Computed values

Ta<sub>2</sub>CaTl<sub>2</sub>O<sub>7</sub> (C2/m) was studied in r²SCAN+rVV10, where its nearest neighbours (Ta–O) equals 1.88 Å, its nearest neighbours (Tl–O) equals 2.61 Å and its nearest neighbours (Ca–O) equals 2.67 Å.
Within r²SCAN+U, OsFeRaO<sub>6</sub> (P312) is found to have a net moment of 0.00 μB per atom.
Within r2SCAN meta-GGA, the 99Ru Mössbauer effect in RuCoLaSi<sub>2</sub> (I-4m2) is found to have an isomer shift against Ru metal (Ru) of -0.20 mm/s, a quadrupole coupling (Ru) of 0.03 mm/s, a field gradient Vzz (Ru) of 0.44 ×10²¹ V/m² and a field gradient's asymmetry (Ru) of 0.00.
Within r2SCAN meta-GGA, Hf<sub>3</sub>AsN (Cmcm) is found to have a nearest neighbours (Hf–N) of 2.20 Å and a nearest neighbours (Hf–As) of 2.68 Å.
Within r2SCAN meta-GGA, Ga<sub>2</sub>Pd<sub>6</sub>As (P-62m) is found to have a permittivity at 633 nm (ε1) of 3.9 and a permittivity at 633 nm (ε2) of 29.
BiCrPaO6 (P-31c) was studied in r2SCAN meta-GGA, where its energy above hull equals 151 meV/atom, its cohesive energy equals 5.72 eV/atom, its density equals 7.86 g/cm³ and its formation energy with spin-orbit coupling equals -2.428 eV/atom.
Within r2SCAN meta-GGA, InCu<sub>3</sub>Sr<sub>2</sub>Ge<sub>4</sub> (P-4m2) is found to have a colour CIELAB (L*) of 73, a colour CIELAB (a*) of 1, a colour CIELAB (b*) of -2 and a colour CIELAB (C*) of 2.
Au<sub>4</sub>Na<sub>4</sub>Rb<sub>3</sub> (Immm) was studied in r2SCAN meta-GGA, where its reflectance (450 nm) equals 24 %, its reflectance (550 nm) equals 32 %, its reflectance (633 nm) equals 34 % and its reflectance (650 nm) equals 36 %.
chrome carbide (R-3c) was studied in r2SCAN meta-GGA, where its bulk modulus equals 195 GPa. As measured, Cr3C2 (Pnma) has a bulk modulus of 319 GPa (polycrystal, ultrasonic interferometry).
Within r2SCAN meta-GGA, Tl2Cu3(SeO3)6 (P-1) is found to have a bulk over shear modulus of 1.71, a longitudinal sound speed of 3.09 km/s, a transverse sound speed of 1.77 km/s, a mean sound speed of 1.97 km/s, a Debye temperature of 240 K and a minimum lattice thermal conductivity of 0.62 W/(m K).
InFe<sub>2</sub>Sc<sub>6</sub> (Immm) was studied in r2SCAN meta-GGA, where its net moment equals 0.15 μB per atom.
GaTi<sub>4</sub>SiN<sub>2</sub> (P-6m2) was studied in r2SCAN meta-GGA, where its mean Bader basin volume (Ti) equals 9.4 Å³, its mean Bader basin volume (Ga) equals 20.7 Å³, its mean Bader basin volume (Si) equals 19.8 Å³ and its mean Bader basin volume (N) equals 11.2 Å³.
Pt<sub>2</sub>RhMn (Cmmm) was studied in r2SCAN meta-GGA, where its states at the Fermi level per eV per atom of its element (Mn 3d) equals 0.15, its states at the Fermi level per eV per atom of its element (Rh 4d) equals 1.13 and its states at the Fermi level per eV per atom of its element (Pt 5d) equals 0.58.
CuPt<sub>2</sub>Rh (P4/mmm) was studied in r2SCAN meta-GGA, where its site moments (Rh) equals 1.11 μB, its site moments (Pt) equals 0.35 μB and its site moments (Cu) equals 0.08 μB.
Zn<sub>5</sub>Cu<sub>4</sub>Sc<sub>2</sub> (Fmmm) was studied in r2SCAN meta-GGA, where its unscreened plasma energy of free electrons equals 3.37 eV, its least unscreened plasma energy over polarisations equals 3.11 eV, its lowest plasmon equals 12.37 eV, its plasmonic quality −ε1/ε2 at 633 nm equals 0.55, its sunlight absorbed by an opaque piece equals 36 % and its daylight through a 10 nm film equals 28 %.
Within r²SCAN shifted to the HSE06 gap, ordered Ga<sub>0.75</sub>Al<sub>0.25</sub>P (I-42m) is found to have a theoretical onset above band gap of 0.92 eV, an onset of direct absorption at 10 per μm of 3.57 eV, a direct absorption at 589 nm of 0.00 per μm and an efficiency of an ideal solar cell 0.5 μm thick by direct absorption of 6.0 %.